Simulation summary

Formula	Symmetry	System	Method	Remark	Result	observed
K5AgO2Cl2	Cmmm	neutral K vacancy (13-fold site), 30-atom cell, from the pure elements	DFT (r2SCAN)	-	ΔE<sub>f</sub> 2.6 eV	-
Cu<sub>3</sub>Ni<sub>2</sub>Ru<sub>2</sub>	R3m	-	hybrid DFT (HSE06)	-	electronic DOS in a window of about ±0.2 eV centered on the Fermi energy 0.536 states/eV per atom	-
(110) PdIrNb<sub>2</sub> surface	P4/mmm	t<sub>film</sub> = 4.0 Å	hybrid DFT (HSE06)	-	work function Φ 4.2 eV	-
SnCl2	C2/m	neutral Sn vacancy (5-fold site), 27-atom cell	hybrid DFT (HSE06)	-	computed largest energy gap near the Fermi level 2.614 eV; computed energy gap between occupied and unoccupied states 2.614 eV	undoped SnCl2 (Pnma): band gap = 3.9 eV (300 K, diffuse reflectance)
AuNiPt<sub>4</sub>	P4/mmm	-	PET-OMat-S (machine-learned potential)	-	compression modulus 210 GPa	-
FeRb<sub>2</sub>Se<sub>2</sub>O<sub>6</sub>	R-3m	Cu<sub>Fe</sub> defect, sublattice concentration 1/4	DFT (r2SCAN)	-	net spin magnetisation per cell 13 Bohr magnetons; largest single-site spin moment (m<sub>max</sub>) 3.732 Bohr magnetons	-
Ag<sub>7</sub>Pd<sub>3</sub>	P-1	Zn<sub>Ag</sub> defect (site 3 of 4), sublattice concentration 1/21	HISS	-	electronic DOS in a window of about ±0.4 eV centered on the Fermi energy 0.210 states/eV per atom	-
MgCdS2	Pmc21	(010) surface, 7.0 Å film	DFT (PBEsol)	-	γ<sub>surf</sub> 0.4 J/m²	-
boron nitride (BN)	Fmm2	-	hybrid DFT (HSE06)	-	computed band gap E<sub>g</sub> 4.6 eV	BN (h-BN, P63/mmc): band gap = 5.9 eV (approximate)
Ga<sub>3</sub>PAsSb	Pmn2<sub>1</sub>	Sn<sub>Ga</sub> defect (next to 1 As, 2 P and 1 Sb), sublattice concentration 1/12	r²SCAN+D3(BJ)	doubtful: it includes the strain energy of another functional's geometry	energy of substitution 1.5 eV	-
Hg<sub>2</sub>CdS<sub>3</sub>	I-4m2	V<sub>Cd</sub> (q = 0) defect, 30-atom host supercell, chemical potentials taken from the elemental phases	r²SCAN+D4	-	ΔE<sub>f</sub> 4.0 eV	-
K2AgVCl6	P-3m1	-	DFT (r2SCAN)	doubtful: the run may have ended in a false, metastable or unconverged electronic or spin state	electronic DOS in a window of about ±0.2 eV centered on the Fermi energy 0.512 states/eV per atom; spin polarization near the Fermi level 100 %	-
ZrHf<sub>4</sub>N<sub>4</sub>	I4/m	V<sub>N</sub> (q = 0) defect, 36 atoms/cell	DFT (r2SCAN)	-	mean outward relaxation of the nearest neighbours around the defect 0.027 angstrom; greatest distance moved by any host atom 0.093 angstrom	-
(110) Ru<sub>2</sub>V<sub>3</sub> surface	P4/mmm	t<sub>film</sub> = 6.3 Å	DFT (r2SCAN)	-	computed band gap E<sub>g</sub> 0.0 eV	-
Pt<sub>3</sub>RhCoLa	Imma	-	SevenNet-0 (machine-learned potential)	not the ground state	formation enthalpy -0.6 eV per atom	-
Sn<sub>2</sub>SrBa<sub>3</sub>O<sub>8</sub>	Cm	-	DFT (r2SCAN)	-	ΔH<sub>mix</sub> relative to Sr<sub>2</sub>SnO<sub>4</sub> (Cmce) and Ba<sub>2</sub>SnO<sub>4</sub> (Cmce) 9.505 meV per atom	-
L12 Rh<sub>3</sub>Ta	-	-	N12-SX	-	computed band gap E<sub>g</sub> 0.0 eV	-
ScY<sub>3</sub>O<sub>6</sub>	R-3	As<sub>Sc</sub> defect (site 1 of 2), sublattice concentration 1/4	DFT-LDA	doubtful: it includes the strain energy of another functional's geometry	energy of substitution 7.5 eV	-
SnZrO<sub>4</sub>	C2/c	-	r²SCAN+rVV10	-	formation enthalpy -2.8 eV per atom	-
AgCu5	Cmmm	-	WC	-	electronic DOS in a window of about ±0.4 eV centered on the Fermi energy 0.285 states/eV per atom	-
Al<sub>5</sub>NAs<sub>3</sub>Sb	P1	Bi<sub>Sb</sub> defect, sublattice concentration 1/4	DFT (PBEsol)	-	a-axis lattice constant 3.872 angstrom; unit-cell edge length b 5.418 angstrom; lattice constant c 10.41 angstrom; average distance from the impurity site to the 4 nearest atoms 2.685 angstrom; atomic volume change ΔΩ/Ω<sub>0</sub> 0.346 %	-
IrMoNbZr	F-43m	-	hybrid DFT (HSE06)	-	Voigt-Reuss-Hill Poisson ratio ν<sub>VRH</sub> 0.297	-
(110) Sn<sub>4</sub>Au<sub>2</sub>Ni surface	C2/m	t<sub>film</sub> = 7.7 Å	GAM	-	electronic DOS in a window of about ±0.2 eV centered on the Fermi energy 0.488 states/eV per atom	-
(101) Li<sub>6</sub>S<sub>2</sub>Se surface	I4/mmm	t<sub>film</sub> = 7.9 Å	vdW-DF	doubtful: it includes the strain energy of another functional's geometry	γ<sub>surf</sub> 0.6 J/m²	-